crystal  symmetry  observed  functional  mean atomic volume [Å³/atom]
CsMo(CO3)2  R-3  -  DFT-r2SCAN  15
Hg₂ThOF₆  No. 227  -  DFT-r2SCAN  15
Na4NiOF4  R3m  -  r2SCAN+U  11
Sr₂MgMnO₅  No. 38  -  r2SCAN+U  14
EuPdZn  Pnma  -  DFT-r2SCAN  21
W₃Ni₂N  No. 213  -  DFT-r2SCAN  12
RhAsO₄  No. 109  -  DFT-r2SCAN  10
BaGdScO₄  No. 63  -  DFT-r2SCAN  15
monoclinic Ag₃VO₄  -  volume = 14.58 Å³/atom (100 K, diffraction)  DFT-r2SCAN  14
HfGeF₈  No. 66  -  r2SCAN+rVV10  13
Rb₂SnSb₂Se₆  No. 147  -  r2SCAN+rVV10  32
Cs₂NaCl  No. 141  -  r2SCAN+rVV10  59